With PET-OMat-S (machine-learned potential), we obtain for hexagonal Ti6AlCdP (P-62c) a transverse wave speed c_T in a polycrystalline solid of 2.918 km s⁻¹ and a Debye temperature derived from elastic moduli of 379.1 K.
Calculations on hexagonal NaAgF2 (P63/mmc) with N12 yield a strong-absorption onset (α = 10 μm⁻¹) of 4.400 eV, a spectral reflectance at 589 nm of 6.455 %, a refractive index n (λ = 589 nm) of 1.681, an extinction coefficient at 589 nm of 0.001, a refractive index n (λ = 193 nm) of 1.613 and an extinction coefficient at 193 nm of 0.546.
With vdW-DF, we obtain for a (110) slab of tetragonal Mn2FeAl3 (P4/mmm) (8.0 Å slab) a workfunction of 4.5 eV.
With DFT-HSE06, we obtain for a (010) slab of Fe2Zr3Si4 (thickness ≈ 8 Å, indices referred to the ordered cell) a D(E) averaged from about 0.2 eV below to about 0.2 eV above E_F of 0.302 states/eV per atom, a DOS spin polarization near E_F of -0.34 % and a maximum site-projected spin moment of 2.777 μB.
Calculations on trigonal Ni2AuSn2 (P3m1) with SevenNet-0 (machine-learned potential) yield a lowest zone-center optical phonon frequency (negative if imaginary) of 53.44 cm-1.
With DFT-r2SCAN, we obtain for the (100) surface of Mg2HgZnS4 (I-42m) (11.3 Å film) an electron affinity (EA) of 3.9 eV.
With BEEF-vdW, we obtain for tetragonal Co2Cu2Al (I4/mmm) a D(E) averaged from about 0.2 eV below to about 0.2 eV above E_F of 0.941 states/eV per atom, a DOS spin polarization near E_F of -57.15 % and a maximum site-projected spin moment of 0.649 μB.
With DFT-HSE06, we obtain for the (11-20) surface of Ni2Au3CuSn6 (P-31m) (7.2 Å film) a theoretical band gap of 0.0 eV.
Calculations on orthorhombic Mg5Rh6Te (Cmmm) with BEEF-vdW (remark: doubtful: it includes the strain energy of another functional's geometry) yield an E_f of -0.5 eV per atom.
With rVV10, we obtain for monoclinic Ti2MnSe6 (C2/m) an E_f of -0.9 eV per atom.
With PET-OMat-S (machine-learned potential), we obtain for a (100) slab of tetragonal V2In (I4/mmm) (6.3 Å slab) a surface energy σ of 2.0 J/m^2.
With HISS, we obtain for the (100) surface of Ag2InGaTe4 (I-42m) (12.5 Å film) a theoretical E_g (direct) of 1.688 eV. Experiment gives AgGa0.5In0.5Te2 (alloy, I-42d) a band gap of 1.16 eV (film, 295 K, optical absorption edge).